Compound	Space group	System	Theory	Result	experimental value
hexagonal FeCrB₄	P-6m2, hexagonal	nickel dopant on an iron site, sublattice concentration 1/4	GGA-PBEsol	unit-cell edge length a 2.790 Å; cell length c 6.897 Å; average distance from the impurity site to the 8 nearest atoms 2.102 Å; relative change in volume per atom 0.808 %	-
orthorhombic NiP	Pbca, orthorhombic	-	GGA-PBEsol	unit-cell edge length a 4.795 Å; cell parameter along the b axis 6.876 Å; cell length c 5.947 Å; calculated density 6.075 g/cm3; mean distance to the closest neighbouring atom 2.220 Å; shortest interatomic contact 2.220 Å	a = 4.881, b = 6.89, c = 6.05 Å (diffraction, on the paper's own axes)
trigonal FeScGe	P31m, trigonal	-	GGA-PBE	unit-cell edge length a 6.479 Å; cell length c 3.960 Å	-
corundum-type In2O3	R-3c	Sn substituting for In, 1 in 16	r2SCAN meta-GGA	unit-cell edge length a 5.520 Å; cell length c 14.58 Å; average distance from the impurity site to the 6 nearest atoms 2.110 Å; relative change in volume per atom 0.586 %	-